Calculated properties

Pb$_3$CGe$_2$ in P-4m2 by MACE-MPA-0 (machine-learned potential) → enthalpy of formation 0.69 eV per atom
TiMo$_2$Si$_2$C$_5$ in P3m1 by PET-OMat-S (machine-learned potential) → arithmetic mean of the Voigt and Reuss shear moduli 54.43 GPa, Young's modulus (Voigt–Reuss–Hill average) 148.9 GPa, elastic stiffness constant C$_{11}$ 282.1 GPa, elastic stiffness constant C$_{12}$ 123.4 GPa, elastic stiffness constant C$_{13}$ 129.7 GPa, elastic stiffness constant C$_{33}$ 369.7 GPa
Cu4In2Al2S6TeSe in P1, at 2 GPa by r2SCAN0 → calculated minimum direct band gap 2.875 eV
Nb3W2 in I4/mmm by PBEsol (remark: without LO-TO splitting) → ω$_{max}$(Γ) 249 1/cm
InAl3As3P in Amm2 by r2SCAN → enthalpy of formation -0.56 eV per atom
ZrW$_3$S$_7$Te in P3m1, at 4 GPa by r2SCAN+D3(BJ) → a 3.264 Å, c lattice constant 24.05 Å, crystal density 7.446 g cm⁻³, mean NN distance 2.459 Å, minimum distance from Zr to its nearest neighbors 2.494 Å, d$_{max}$ from Zr to its first coordination shell 2.499 Å
MnNi6Cu in P4/mmm by HSE06 → net magnetic moment μ 1.05 μB per atom
SnPb$_2$MgS$_4$ in C2/m by PBEsol (remark: doubtful) → total (electronic + ionic) dielectric constant 74.2
Ga$_3$SiCP$_2$N in Pm by PBEsol → calculated electronic band gap 0.34 eV
Zn$_2$Hg$_2$CdS$_5$ in R3m by AM05 (remark: doubtful: it includes the strain energy of another functional's geometry) → enthalpy of formation -0.44 eV per atom
MnMg$_4$STe$_4$ in I-4 by mBEEF (remark: doubtful) → m$_h$* (harmonic average over directions) 0.668 m_0
GaAuCu$_2$Se$_4$ in I-42m, +1% biaxial strain in the (100) plane by r2SCAN (remark: doubtful: the average over energy may be far from the value at the Fermi level itself, and can even change the other way) → electronic density of states near the Fermi level (within about 0.2 eV) 0.617 states/eV per atom
C$_{10}$H$_5$Cl$_2$NO$_2$ in P-1, at 1 GPa by mBJ (remark: doubtful) → m$_h$* (harmonic average over directions) 5.789 m_0
Ni2SnSb in P-6m2 by AM05 → cell volume per atom 16.6 Å^3/atom
rhombohedral Cr$_2$Se$_3$, -2% biaxial strain in the (0001) plane by PBEsol → a 6.114 Å, c lattice constant 17.50 Å, crystal density 5.994 g cm⁻³, mean NN distance 2.467 Å, minimum distance from Se to its nearest neighbors 2.462 Å, d$_{max}$ from Se to its first coordination shell 2.539 Å; vs measured: unstrained Cr2Se3 (M (monoclinic, I2/m), C2/m): density = 5.84 g/cm³ (X-ray density); unstrained Cr2Se3 (R-3): a = 6.25, c = 17.28 Å (diffraction)
10H-ZnS in P63mc, +1.5% shear strain between [11-20] and [1-100] by r2SCAN → mean NN distance 2.330 Å, minimum distance from S to its nearest neighbors 2.329 Å, d$_{max}$ from S to its first coordination shell 2.339 Å
Cs2NpCl6 in Fm-3m by PBEsol → crystal density 4.050 g cm⁻³, mean NN distance 2.838 Å, a 10.55 Å, average distance from the Cl site to its first coordination shell 2.583 Å
CuLaOTe in P4/nmm by GW (G0W0 from HSE06) → calculated minimum direct band gap 2.461 eV; vs measured: band gap = 2.4 eV (powder, optical measurement)
Ca2Nb2O7 in P21 by r2SCANh → calculated minimum direct band gap 4.412 eV
Be$_2$Cu$_2$Ca$_3$P$_4$ in P-3m1 by PET-OMAD-S (machine-learned potential) → enthalpy of formation -0.82 eV per atom
W$_3$ZrHf$_2$N$_6$ in P-62m by HSE06 (remark: doubtful: it includes the strain energy of another functional's geometry) → enthalpy of formation -0.96 eV per atom
Al$_3$In$_2$As$_4$Sb in Imm2 by PBEsol (remark: without LO-TO splitting) → ω$_{max}$(Γ) 353 1/cm
ordered MnIn$_{0.5}$Al$_{0.5}$ in P4/mmm by MACE-MPA-0 (machine-learned potential) → lowest ω$_{opt}$(Γ) (< 0 if imaginary) 112.9 1/cm
Sn$_4$Pt$_3$Ni$_5$Zr$_4$ in P-43m by PBEsol (remark: without LO-TO splitting) → ω$_{max}$(Γ) 208 1/cm